At the PBE level, Pb4Zn2SeTe5 in Pm (+0.5% uniaxial strain along [100]) shows a V/N of 34.7 A^3/atom. At the HSE06@PBE level, tetragonal perovskite strontium hafnate (+2.25% uniaxial strain along [100]) shows a calculated VBM–CBM gap of 5.70 eV. Experimentally, unstrained SrHfO3 (cubic perovskite, Pm-3m) has a band gap of 6.1 eV. At the PBEsol level, WMoGeSi3 in Cm (+3% biaxial strain in the (001) plane) shows a V/N of 14.3 A^3/atom. According to MACE-MPA-0 (machine-learned potential), Al2GaN3 in P3m1 has a V/N of 11.0 A^3/atom. According to r2SCAN, ZrTa2C3 in P-3m1 has a V/N of 11.7 A^3/atom. At the PBEsol level, NaAgB2S4 in I422 shows an electron band mass of 0.25 m0. At the PBE level, a 2D sheet of Pt2ZrTiS8 shows an ionization energy of 6.02 eV. At the r2SCAN level, ZrTiGe2 in Pmn21 (remark: doubtful: it includes the strain energy of another functional's geometry) shows a heat of formation of -0.74 eV/atom. At the MACE-MPA-0 (machine-learned potential) level, GaHF in F-43m (at 12 GPa) shows a wavenumber of the lowest-lying optical phonon at the Brillouin zone centre (negative if imaginary) of -113.7 1/cm. According to SCAN, MgCd3S2Se2 in P3m1 has a calculated VBM–CBM gap of 1.36 eV. At the PBE+D3(BJ) level, HfZrSSe3 in P3m1 (+0.75% biaxial strain in the (0001) plane) shows a unit-cell parameter a of 3.728 Å, a c of 11.92 Å, a calculated density of 6.234 g/cm³, a mean nearest-neighbour distance of 2.638 Å, a d_min(Hf–first shell) of 2.669 Å and a longest Hf bond length in the first coordination shell of 2.669 Å. At the PBE level, Cd2Zn3Se4Te in Imm2 (+3% biaxial strain in the (001) plane, other dimensions held) shows a total energy per atom referenced to zero strain of 14.03 meV/atom and a direction-averaged in-plane stress σip (positive for tension) of 2.763 GPa. At the LDA (VWN) level, Li6PBi in P-6m2 shows a calculated smallest direct gap of 1.075 eV. At the PBE level, PdCo2PtGe2 in P-6m2 shows a unit-cell parameter a of 4.260 Å, a c of 5.343 Å, a calculated density of 11.17 g/cm³ and a mean nearest-neighbour distance of 2.516 Å. At the HSE06 level, calcium magnesium nitride in P-3m1 shows a calculated smallest direct gap of 3.080 eV. Experiment gives it a band gap of 3.2 eV (trigonal P-3m1, powder, 300 K, diffuse reflectance). According to PBEsol, rubidium hydrogen sulfide in P2_1/m has a heat of formation of -0.80 eV/atom. Experiment gives RbHS (R-3m) a formation enthalpy of -62.4 kcal/mol (298 K). At the PBE level, a 2D sheet of MnBiSbTe4 (+3.6% biaxial strain in its plane) shows an ionization energy of 4.81 eV. At the BLYP level, Fe5W3 in Im-3m shows a DOS near EF (about ±0.2 eV) of 1.022 states/eV per atom, a DOS spin polarization near EF of 38.83 % and a maximum site-projected spin moment of 2.450 μB. According to PBEsol, Li12Mn4SO11 in Amm2 (+3% biaxial strain in the (010) plane) (remark: not the ground state) has a maximum site-projected spin moment of 2.913 μB, a total energy per atom referenced to zero strain of 8.695 meV/atom and a direction-averaged in-plane stress σip (positive for tension) of 4.247 GPa. According to GW (G0W0 from PBE), Ga4TeSe2S in P3m1 has a calculated smallest direct gap of 1.318 eV. According to PBEsol, RbBiO3 in Pm-3m has a unit-cell parameter a of 4.264 Å, a calculated density of 7.335 g/cm³, a mean nearest-neighbour distance of 2.309 Å, a d_min(Bi–first shell) of 2.132 Å and a longest Bi bond length in the first coordination shell of 2.132 Å. At the PBEsol level, PdCo7 in Fmmm shows a calculated VBM–CBM gap of 0.00 eV. At the PBE level, ZrSi2O6 in C222 shows a calculated VBM–CBM gap of 5.05 eV. At the PBEsol level, IrFeCoSi in F-43m shows a magnetization M of 1.13 μ_B/atom. According to PBE, HfSi5N8 in I-4 has an electron band mass of 0.45 m0. According to PBEsol, ilmenite-type MnNiO3 (-2.4% biaxial strain in the (11-20) plane) (remark: doubtful) has an electron band mass of 2.59 m0. According to PBEsol, FeNiB in Ima2 (+2.4% uniaxial strain along [010], other dimensions held) has a magnetization M of 0.73 μ_B/atom. According to PW91, Tl4C3 in R-3m (remark: doubtful: it includes the strain energy of another functional's geometry) has a heat of formation of 1.55 eV/atom. According to LDA (VWN), Li2SnF6 in P-31m (+1% uniaxial strain along [11-20]) has an electron band mass of 0.78 m0. According to GFN1-xTB (tight binding), W2SSe3 in P3m1 (-1.5% uniaxial strain along [1-100]) (remark: doubtful) has a direction-averaged hole mass mh (harmonic mean) of 0.808 m0. According to PBE, MgZn3S4 in Pmm2 (+3% biaxial strain in the (001) plane) has a direction-averaged hole mass mh (harmonic mean) of 0.458 m0, a total energy per atom referenced to zero strain of 8.270 meV/atom and a direction-averaged in-plane stress σip (positive for tension) of 2.103 GPa. At the LDA level, ZrI4 in P2/c (+2.4% uniaxial strain along [100]) shows a total energy per atom referenced to zero strain of 0.983 meV/atom and a uniaxial tensile stress (negative in compression) of 0.328 GPa.